{"compound": "orthorhombic Ti2TaMo3", "space_group": "Cmmm", "method": "DFT-PBEsol", "atomic volume [A^3/atom]": 15.7}
{"compound": "cubic Sr2OsH6", "space_group": "Fm-3m", "method": "DFT-PBE", "atomic volume [A^3/atom]": 12.5}
{"compound": "tetragonal Ca2TiNbO6", "space_group": "P4/mmm", "method": "MACE-MPA-0 (machine-learned potential)", "atomic volume [A^3/atom]": 12.5}
{"compound": "trigonal In2CS", "space_group": "P3m1", "method": "DFT-PBEsol", "atomic volume [A^3/atom]": 20.5}
{"compound": "monoclinic Sc2AlB5N8", "space_group": "Cm", "method": "DFT-r2SCAN", "atomic volume [A^3/atom]": 8.9}
{"compound": "orthorhombic ordered Zr0.25Ti0.75O2", "space_group": "Cmmm", "method": "DFT (LDA)", "atomic volume [A^3/atom]": 10.6}
{"compound": "triclinic SnSiGeO6", "space_group": "P1", "method": "rigid-ion Morse (force field)", "atomic volume [A^3/atom]": 16.3}
{"compound": "rhombohedral AgTaO3 (silver tantalate)", "space_group": "R-3c", "experimental value": "AgTaO3 (R3c): volume = 12.10 Å³/atom (diffraction)", "method": "DFT-PBE", "atomic volume [A^3/atom]": 12.4}
{"compound": "ZnSnN2", "space_group": "P3m1", "method": "PET-OMat-S (machine-learned potential)", "atomic volume [A^3/atom]": 14.0}
{"compound": "MnPO4", "space_group": "Cmcm", "method": "MACE-MPA-0 (machine-learned potential)", "atomic volume [A^3/atom]": 11.6}
{"compound": "SnGeSe2S2", "space_group": "P2/m", "method": "DFT (LDA)", "atomic volume [A^3/atom]": 22.1}
{"compound": "NbTiN2", "space_group": "P4/mmm", "method": "DFT-r2SCAN", "atomic volume [A^3/atom]": 10.2}
{"compound": "zinc-blende Si0.5Ge0.5", "method": "DFT-PBEsol", "atomic volume [A^3/atom]": 21.2}
{"compound": "orthorhombic ZrVZn", "space_group": "Imma", "method": "PET-OMat-S (machine-learned potential)", "atomic volume [A^3/atom]": 16.9}
{"compound": "Nb4CN4", "space_group": "I4/m", "method": "DFT-PBE", "atomic volume [A^3/atom]": 11.8}
{"compound": "calcite calcium carbonate", "space_group": "R-3c", "experimental value": "volume = 12.22 Å³/atom (diffraction)", "method": "PBE+U", "atomic volume [A^3/atom]": 12.7}
{"compound": "2H-tin disulfide", "space_group": "P-3m1", "method": "r2SCAN+D3(BJ)", "atomic volume [A^3/atom]": 23.0}
{"compound": "cubic AgAu7Zn8", "space_group": "Pm-3m", "method": "DFT-PBE", "atomic volume [A^3/atom]": 16.2}
{"compound": "monoclinic Hf2ZrS3Se3", "space_group": "Cm", "method": "vdW-DF-C09", "atomic volume [A^3/atom]": 23.0}
{"compound": "Al4SbAs3", "space_group": "P-43m", "method": "PET-OMat-S+D3(BJ) (machine-learned potential)", "atomic volume [A^3/atom]": 24.3}
{"compound": "GaAl3O6", "space_group": "R3", "method": "DFT-PBEsol", "atomic volume [A^3/atom]": 8.8}
{"compound": "monoclinic NaCrF4", "space_group": "P2/m", "experimental value": "NaCrF4 (P21/c): volume = 12.66 Å³/atom (diffraction)", "method": "MACE-MPA-0+D3(BJ) (machine-learned potential)", "atomic volume [A^3/atom]": 13.3}
{"compound": "W5Mo2", "space_group": "C2/m", "method": "DFT-PBEsol", "atomic volume [A^3/atom]": 15.6}
{"compound": "CsMgCl3", "space_group": "P63/mmc", "method": "DFT-PBEsol", "atomic volume [A^3/atom]": 27.5}